Computed values

FeNi4 (space group I4/m, no. 87); DFT-LDA; calculated band-gap energy 0.00 eV
ordered Ta1.5Nb0.5SnO6 (space group P1, no. 1); MACE-MPA-0 (machine-learned potential); V/N 13.5 Å^3/atom
cadmium oxide (space group Fm-3m, no. 225), [001] axis strained uniaxially by +0.75%; GGA-PBEsol (remark: without LO-TO splitting); highest optical phonon frequency at Γ 266 cm^-1 [measured: unstrained CdO (rocksalt, Fm-3m): highest zone-centre phonon 262 cm⁻¹ (infrared measurements)]
Ga6In2N (space group Fm-3m, no. 225); PET-OMat-S (machine-learned potential); lowest optical phonon frequency at Γ (imaginary shown as negative) -122.5 cm^-1
LaCoIn6 (space group P4/mmm, no. 123); HSE; ΔE_f -0.16 eV/atom
YGa4 (space group P21/m, no. 11); r²SCAN; V/N 19.6 Å^3/atom
HfZr4CN4 (space group R3m, no. 160), [1-100] axis strained uniaxially by +1%; r²SCAN; mean transverse strain ε_trans -0.257 %
ZnS (space group P3m1); Stillinger-Weber (force field); V/N 19.7 Å^3/atom [measured: ZnS (P63mc): volume 19.81 Å³/atom (diffraction)]
carbon diselenide (space group Cmce, no. 64); PET-OMat-S (machine-learned potential) (remark: doubtful: it includes the strain energy of another functional's geometry); ΔE relative to Pbcn -1.37 meV atom⁻¹
NaScRuH6 (space group F-43m, no. 216), at the lattice parameters of NaLaRuH6; GGA-PBEsol; average nearest-neighbor distance 1.898 angstrom; mean Sc-site bond distance (CN = 12) 2.553 angstrom
ordered ZrS1.5Se0.5, 2D sheet; DFT-LDA; ionisation energy 6.29 eV
NiPtAgCuRu4 (space group Pmm2, no. 25); SOGGA; ΔE_f 0.39 eV/atom